Computed values

When HfTi2SiO8 in Pmm2 is calculated with GW (G₀W₀@PBE), the calculated smallest direct gap is 4.155 eV.
We ran r²SCAN+rVV10 on S2Se2VW in P-6m2 (at 2 GPa) and found that its net moment is 0.16 μB/atom.
We ran PBE0@PBE on stishovite (O2Si) and found that its calculated smallest direct gap is 8.261 eV. Experimentally, it has an optical gap of 8.75 eV (single crystal, 290 K, optical absorption threshold).
We ran HSE06 on CuAuRe2O8 in I-4 and found that its calculated band gap is 2.02 eV.
When O2Zr in Pbcn (shear strain of +2.25% between the [100] and [001] directions) is calculated with rigid-ion Morse (force field), the energy relative to the unstrained cell is 3.046 meV/atom and the shear stress is 3.404 GPa.
When Ga4S3Se in P3m1 ((0001) biaxial strain, ε = +1.2%) is calculated with PBE+D3(BJ), the lattice constant a is 3.693 Å, the lattice constant c is 15.47 Å, the density is 4.124 g/cm³, the mean distance to the nearest neighbour is 2.399 Å, the shortest distance from S to its first shell of neighbours is 2.378 Å and the longest distance from S to its first shell of neighbours is 2.381 Å.
When BiS2Tl in R-3m (at 2 GPa) is calculated with r²SCAN, the melting point is 1202 K. When BiS2Tl (R-3m) at ambient pressure is measured, the melting point is 740 °C, or 1013 K.
When AlCu in P-6m2 (uniaxial strain ∥ [1-100]: +1%) is calculated with LDA, the density of states within about 0.2 eV of the Fermi level is 0.228 states/eV per atom, the mean Fermi velocity is 8.226 10⁵ m/s and the energy relative to the unstrained cell is 0.451 meV/atom.
We ran HSE06 on CIn2S in P3m1 ((0001) biaxial strain, ε = -1%) and found that its calculated smallest direct gap is 0.466 eV.
When MoO6W in P4mm is calculated with GGA-PBEsol, the volume is 13.9 Å³/atom.
We ran rev-vdW-DF2 on SeTe7V4 in P3m1 and found that its energy of formation is -0.34 eV/atom.
We ran MACE-MPA-0 (machine-learned potential) on N2OTi2 in Cmc21 and found that its bulk modulus is 70 GPa.
We ran r²SCAN on AuPdSn8 in C222 (biaxially strained by -2.25% in the (001) plane, cell otherwise fixed) and found that its density of states within about 0.2 eV of the Fermi level is 0.334 states/eV per atom and its mean in-plane stress, positive in tension is -3.874 GPa.
We ran LDA on Al3N4Sc in Pm-3m (remark: without LO-TO splitting) and found that its top optical phonon is 730 cm-1.
When Cu5In4Sn in Cm is calculated with r²SCAN, the energy of formation is 0.08 eV/atom.
When SiTa in I-4m2 is calculated with GGA-PBE, the density of states within about 0.2 eV of the Fermi level is 0.531 states/eV per atom.
We ran PET-OMat-S (machine-learned potential) on In2NaSr in Fm-3m ([110] axis strained by -2.4%, remaining dimensions unchanged) and found that its energy relative to the unstrained cell is 2.481 meV/atom and its uniaxial stress, positive in tension is -1.126 GPa.
We ran PBE+U on CrLi2NiO4 in Imma and found that its lattice constant a is 5.853 Å, its lattice constant b is 5.860 Å and its lattice constant c is 8.343 Å.
We ran rev-vdW-DF2 on CHfOPb in P3m1 (at 1.5 GPa) and found that its lattice constant a is 3.639 Å, its lattice constant c is 6.367 Å, its density is 9.409 g/cm³, its mean distance to the nearest neighbour is 2.154 Å, its shortest distance from O to its first shell of neighbours is 1.993 Å and its longest distance from O to its first shell of neighbours is 1.993 Å.
We ran GGA-PBEsol on Fe6Ge3LiSn in R3m and found that its lattice constant a is 5.051 Å, its lattice constant c is 19.44 Å, its density is 7.870 g/cm³, its mean distance to the nearest neighbour is 2.443 Å, its shortest distance from Fe to its first shell of neighbours is 2.428 Å and its longest distance from Fe to its first shell of neighbours is 3.110 Å.
We ran r²SCAN on CrO2Pt in C2/m and found that its density of states within about 0.4 eV of the Fermi level is 0.129 states/eV per atom and its largest spin moment on one atom is 2.808 μB.
We ran PBEsol+SOC on rock salt ClCs in Fm-3m (biaxially strained by +2% in the (001) plane, cell otherwise fixed) and found that its calculated smallest direct gap is 4.768 eV. In the lab, unstrained ClCs (Pm-3m) shows a band gap of 8.1 eV.
We ran GGA-PBE on Ba2BiTaO6 in Pmm2 (+1.5% biaxial strain in the (100) plane) and found that its lattice constant a is 4.053 Å, its lattice constant b is 8.161 Å, its lattice constant c is 5.657 Å, its density is 6.749 g/cm³, its mean distance to the nearest neighbour is 2.141 Å and its shortest distance from Bi to its first shell of neighbours is 2.204 Å.
We ran GGA-PBE on zinc-blende AlAs in F-43m (+6.75% shear strain between [110] and [001]) and found that its calculated smallest direct gap is 1.368 eV. Measurements on unstrained AlAs (zinc blende, F-43m) find a smallest direct gap of 2.9 eV (photoresponse of surface barrier contact).